DFT results

## V3Si (space group P42/n), no spin
DFT-r2SCAN results
cell volume per atom: 13.3 Å³ per atom
measured: V3Si (Pm-3n): volume = 13.15 Å³/atom (diffraction)

## SrNbO3 (space group P-1, No. 2)
DFT-r2SCAN results
cell volume per atom: 14.3 Å³ per atom
measured: SrNbO3 (Pnma): volume = 13.07 Å³/atom (diffraction)

## Tl2OsO6 (space group P42/mnm, No. 136)
DFT-r2SCAN results
cell volume per atom: 13.4 Å³ per atom

## Ta12MoO33 (space group C2, No. 5)
DFT-r2SCAN results
cell volume per atom: 13.8 Å³ per atom

## open-framework silicon (Si24) (space group Cmcm, No. 63)
DFT-r2SCAN results
cell volume per atom: 21.7 Å³ per atom
measured: Si (Fd-3m): volume = 20.02 Å³/atom (diffraction)

## rhombohedral calcium uranate
r²SCAN+rVV10 results
cell volume per atom: 12.6 Å³ per atom

## NaGa2AlAs2Te2 (space group P-4m2)
r²SCAN+rVV10 results
cell volume per atom: 27.7 Å³ per atom

## K2Ba5Mg4Mn8As12 (space group I4/mmm, No. 139)
r²SCAN+rVV10 results
cell volume per atom: 24.0 Å³ per atom

## Al8NbMo3N16H8 (space group P63/mmc)
DFT-r2SCAN results
cell volume per atom: 9.6 Å³ per atom

## Nb14Sn3Bi2 (space group P4mm)
r²SCAN+rVV10 results
cell volume per atom: 21.3 Å³ per atom

## KTl7U2O10 (space group P1, No. 1)
DFT-r2SCAN results
cell volume per atom: 19.8 Å³ per atom

## Na2HgTe (space group Fm-3m, No. 225)
r²SCAN+rVV10 results
cell volume per atom: 26.7 Å³ per atom

## ordered IrSn1.5Ge0.5 (space group R3m, No. 160)
DFT-r2SCAN results
cell volume per atom: 20.5 Å³ per atom

## silica (SiO2) (space group P2/c, No. 13)
r²SCAN+rVV10 results
cell volume per atom: 14.4 Å³ per atom
measured: SiO2 (P3221): volume = 12.55 Å³/atom (diffraction)

## Rb2Cu2ZnSeS2 (space group Pnma, No. 62)
r²SCAN+rVV10 results
cell volume per atom: 27.9 Å³ per atom

## ordered BeGa0.5Al0.5AsTe (space group Pm, No. 6)
r²SCAN+rVV10 results
cell volume per atom: 22.5 Å³ per atom

## Y2S3 (space group Pnma)
r²SCAN+rVV10 results
cell volume per atom: 21.4 Å³ per atom
measured: Y2S3 (P21/m): volume = 23.57 Å³/atom (293 K, diffraction)

## W2O5(SO4) (space group P21/c)
HSE06+D3 results
cell volume per atom: 12.6 Å³ per atom

## Cu2Fe2Mo3O12 (space group Pbcn, No. 60)
r²SCAN+U results
cell volume per atom: 15.3 Å³ per atom

## AgPN2 (space group I-42d)
DFT-HSE06 results
cell volume per atom: 11.0 Å³ per atom

## ZnGa2Cl4 (space group P21/c, No. 14)
r²SCAN+rVV10 results
cell volume per atom: 26.9 Å³ per atom

## AgGa15O16F16 (space group P2, No. 3)
r²SCAN+rVV10 results
cell volume per atom: 10.7 Å³ per atom

## Cs4(NH2)2S (space group P4/mbm, No. 127)
r²SCAN+rVV10 results
cell volume per atom: 27.4 Å³ per atom

## NaNi2AlO6 (space group Cmcm, No. 63)
r²SCAN+U+rVV10 results
cell volume per atom: 11.1 Å³ per atom

## TaCo3 (space group P63/mmc)
DFT-r2SCAN results
cell volume per atom: 11.8 Å³ per atom
measured: TaCo3 (Pm-3m): volume = 12.36 Å³/atom (diffraction)

## NaLi8Co12Al15 (space group Cmmm, No. 65)
DFT-r2SCAN results
cell volume per atom: 13.7 Å³ per atom

## TlAl15Sn8O32 (space group P1, No. 1)
r²SCANh results
cell volume per atom: 14.2 Å³ per atom

## Sr3CuZn2Si3 (space group Cmcm, No. 63)
DFT (LDA) results
cell volume per atom: 22.0 Å³ per atom

## RhSnSb (space group F-43m, No. 216)
DFT-r2SCAN results
cell volume per atom: 21.8 Å³ per atom

## Cu2InAlTe4 (space group I-4)
r²SCAN+rVV10 results
cell volume per atom: 28.4 Å³ per atom

## GdCd7Zn8SbTe7Se8 (space group R3m, No. 160)
r²SCAN+rVV10 results
cell volume per atom: 28.6 Å³ per atom

## TcSi15N32 (space group R-3, No. 148)
PBE0 results
cell volume per atom: 7.4 Å³ per atom